Calculated properties

We ran DFT-PBEsol on a (110)-oriented In$_2$PAs surface (Pca2$_1$) (10.3 Å slab) and found that its surface energy is 0.69 J/m².

We ran DFT (r2SCAN) on a neutral Pt vacancy (site 1 of 4) in Pt9Cu2In (P4/mmm) (24-atom cell, from the pure elements) and found that its formation energy is 0.80 eV.

We ran hybrid DFT (HSE06) on a nanosheet of W$_2$SeTe$_3$ (P2$_1$/m) (layer count 2) and found that its electron affinity is 3.41 eV.

We ran DFT-PBEsol on a (10-11) thin film of Y$_4$Rh$_2$Au (thickness ≈ 12 Å, indices referred to the ordered cell, Lu substituted for the outermost Y) and found that its work function is 3.17 eV.

We ran SG4 on a (001)-oriented Zr$_2$IrZn surface (P2$_1$/m) (12.2 Å slab) and found that its density of states within about 0.2 eV of the Fermi level is 0.786 states/eV per atom.

When a (010)-oriented MgCd$_2$Se$_3$ surface (Imm2) (6.4 Å slab) is calculated with N12, the electron affinity is 3.73 eV.

We ran hybrid DFT (HSE06) on a neutral vacant phosphorus site (Va$_\text{P}$) (site 1 of 4) in InAl$_2$P$_3$ (R3) (48-atom simulation cell, with respect to the elemental phases) (remark: doubtful: it includes the strain energy of another functional's geometry) and found that its formation energy is 5.32 eV.

When undoped LaHfNO2 (Pnma) is measured, the band gap is 3.35 eV. When a neutral La vacancy in LaHfNO2 (I212121) (30-atom cell) is calculated with PBEsol0, the computed widest gap near the Fermi level is 2.622 eV, the computed gap between filled and empty levels is 0.585 eV, the net spin moment of the cell is 3 μB and the largest spin moment on one atom is 0.462 μB.